Ac3CoO6 in P2_1/c, No. 14 by r2SCAN+U → maximum local magnetic moment 3.01 Bohr magnetons, saturation magnetisation μ_0M_s 0.00 T, magnetic energy difference ΔE = E_other − EFM (lowest-energy other order) -7 meV per magnetic atom
tetragonal silver gallium disulfide by DFT-r2SCAN → r2SCAN-calculated ε_inf 6.22 [expt.: electronic permittivity 5.7 (optical reflectivity)]
wolframite-type manganese(II) molybdate by r2SCAN+rVV10 → theoretical band gap Eg 1.14 eV
Ca2Ag2Hg in C2/m, No. 12 by DFT-PBEsol → formation energy from the elements -0.40 eV per atom